First-principles data

SiPtO4 (I41md) was studied in GGA-PBEsol (remark: doubtful), where its static k value equals 14.
strontium dialuminate (SrAl<sub>4</sub>O<sub>7</sub>) (C2/c) (-2% uniaxial strain along [010]) was studied in r²SCAN, where its static k value equals 7.
alpha-quartz germanium dioxide (+0.8% uniaxial strain along [1-100]) was studied in GGA-PBEsol, where its static k value equals 6. When unstrained GeO2 (phase not stated) is measured, the static permittivity is 7.44 (in the basal plane, 298 K, infrared).
Li3H3I2ClBr3 (Cm) (+0.5% biaxial strain in the (001) plane) was studied in GGA-PBEsol, where its static k value equals 6.
Al<sub>2</sub>MgSe<sub>4</sub> (I-42m) was studied in r2SCAN+D3(BJ), where its static k value equals 7.
lutetium orthovanadate (LuVO<sub>4</sub>) (P2/c) was studied in GGA-PBEsol, where its static k value equals 20.
TiIn<sub>2</sub>F<sub>6</sub> (C2/m) (+4.5% shear strain between [001] and [010]) was studied in r²SCAN (remark: doubtful: it relaxed to a cell whose proportions differ from the given one's by over 8%), where its static k value equals 26.
GaAl<sub>4</sub>N<sub>5</sub> (Immm) (-3.6% biaxial strain in the (001) plane) was studied in r2SCAN+D4, where its static k value equals 17.
Cs2AgAs (Cmcm) (+1.5% biaxial strain in the (001) plane) was studied in GGA-PBEsol (remark: doubtful), where its static k value equals 13.
Na2ZnO2 (I4/mmm) was studied in GGA-PBEsol, where its static k value equals 7.
Within r²SCAN, AlBiF<sub>6</sub> (R-3) is found to have a static k value of 9.
BaSrMo2O8 (Pm) was studied in GGA-PBEsol, where its static k value equals 13. As measured, BaSrMo2O8 (alloy, I41/a) has a static permittivity of 10.58 (95% dense, 295 K, dielectric measurement at 5 MHz).